Simulation summary

δ-niobium(III) nitride; RPBE; volume: 10.9 Å³/atom; vs observed: volume 10.52 Å³/atom (diffraction)
TaSi5C6 (P3m1); PET-MAD-S 1.6 (machine-learned potential); volume: 11.0 Å³/atom
Fe4Co2PtNi (Amm2); EAM (force field) (remark: doubtful: it relaxed to a cell whose proportions differ from the given one's by over 8%); volume: 11.4 Å³/atom
YScTaNbO8 (P2), -1.2% uniaxial strain along [001]; PET-OMat-S (machine-learned potential); volume: 12.5 Å³/atom
tetragonal Sr2TiNbO6 (No. 87), +1% (001) biaxial strain; DFT (PBE); volume: 13.0 Å³/atom
cubic InS (indium(II) sulfide) (No. 225); PBE+D3(BJ); volume: 22.1 Å³/atom; vs observed: InS (Pnnm): volume 23.29 Å³/atom (diffraction)
tetragonal Hf2SnSiO8 (No. 119), -1.5% (110) biaxial strain; DFT (PBEsol); volume: 11.7 Å³/atom
orthorhombic Cs2Zn3GeAs4 (No. 21); DFT (PBE); volume: 27.3 Å³/atom
monoclinic In3GaP2As2 (No. 8), +1.6% (010) biaxial strain; MACE-MPA-0 (machine-learned potential); volume: 27.1 Å³/atom
orthorhombic PdNi6AgIn4 (No. 25); DFT (PBE); volume: 17.0 Å³/atom
rhombohedral Cr2Se3 (chromium sesquiselenide) (No. 148); DFT-LDA; volume: 17.9 Å³/atom; vs observed: volume 19.49 Å³/atom (diffraction)
tetragonal TaWAl6 (No. 123); PET-OMAD-S (machine-learned potential); volume: 15.2 Å³/atom